## tungsten disulphide (P6₃/mmc), +0.5% biaxial strain parallel to (0001)
HSE06@PBE results
calculated bandgap: 1.33 eV
observed: WS2 (layered van der Waals crystal, P63/mmc): band gap = 1.4 eV (300 K, ionic liquid-gated ambipolar transistor transfer curves)

## FeB-type YPt
PBE results
D(E) averaged from about 0.2 eV below to about 0.2 eV above E_F: 0.567 states/eV per atom

## nickeline (nickel arsenide)
PBE results
lattice parameter a: 3.650 Å
c-axis lattice parameter: 5.038 Å
density: 7.634 g/cm^3
average nearest-neighbor distance: 2.455 Å
observed: a = 3.619, c = 5.044 Å (B8_1), density = 7.78 g/cm³ (nickeline, specific gravity)

## hcp ruthenium metal (P6₃/mmc)
LDA results
D(E) averaged from about 0.2 eV below to about 0.2 eV above E_F: 0.773 states/eV per atom

## manganese cobalt germanide (MnCoGe) (P6₃/mmc), +2% biaxial strain parallel to (0001)
PBEsol results
lattice parameter a: 4.103 Å
c-axis lattice parameter: 4.976 Å
density: 8.538 g/cm^3
average nearest-neighbor distance: 2.409 Å
min. Co–1NN distance: 2.369 Å
distance from Co to its farthest first-shell neighbor: 2.676 Å
observed: MnCoGe (hexagonal Ni2In-type, P63/mmc): a = 4.087, c = 5.316 Å (X-ray diffraction)

## Ir-Cu-Al compound IrCuAl₅ (Cm)
LAK results
remark: doubtful: it includes the strain energy of another functional's geometry
formation energy from the elements: -0.35 eV/atom

## Mo2Re2S5Se3 (Cm), +2.4% biaxial strain in the (100) plane
PBE+D3(BJ) results
calculated bandgap: 0.00 eV

## cadmium mercury telluride (CdHgTe₂) (Cm)
r²SCAN+D3(BJ) results
ΔE relative to the Cm ordered structure (39% unlike pairs): 0.403 meV/atom